DFT results

r2SCAN+rVV10 run on RbCu3O4 (space group P4/mmm) finished: density = 4.58 g/cm³, energy above competing phases = 56 meV/atom, cohesive energy = 4.00 eV/atom
PBE run on La5V4N10 (space group I4/mmm) finished: formation energy = -1.23 eV per atom
HSE06 run on HfTiO4 (space group P2/c) finished: computed band gap = 4.98 eV; vs measured: HfTiO4 (orthorhombic, Pbcn): optical gap = 3.42 eV (film, as deposited, indirect allowed transition, XPS Hf:Ti 0.48:0.52, optical absorption)
r2SCAN+rVV10 run on dirubidium telluride (space group R-3) finished: formation energy = -1.07 eV per atom
PBE run on Hf5GaSb3 (space group P63/mcm) finished: volume = 20.8 Å³ per atom
r2SCAN+rVV10 run on RbZn3Sb3 (space group Pm-3n) finished: magnetic moment = 0.00 μB per atom
PBEsol run on NaCaCl3 (space group Cmcm) finished: formation energy = -2.18 eV per atom
PBE run on BaMgTe2 (space group Pnma) finished: magnetic moment = 0.00 μB per atom
r2SCAN run on TiMo2Al (space group Fm-3m) finished: density = 7.19 g/cm³, energy above competing phases = 331 meV/atom, cohesive energy = 4.86 eV/atom, states at Fermi level = 1.43 per eV per atom
r2SCAN run on TiV2O7 (space group C2) finished: formation energy = -2.73 eV per atom
r2SCAN+rVV10 run on RbLuMnTe3 (space group Cmcm) finished: bulk modulus = 24 GPa
a Pourbaix diagram (r2SCAN+D4, with tabulated energies of ions and oxides) run on BiSbTeSe2 (space group R3m) finished: largest share of its atoms other than O and H that dissolve or leave as gas at pH 1 from −0.7 to 0.7 V = 80 %, volume of the solids with oxygen that it turns into where it is least stable at pH 1 from −0.7 to 0.7 V, over its own = 0.5, largest driving force to decompose in water at pH 1 from −0.7 to 0.7 V = 0.85 eV per atom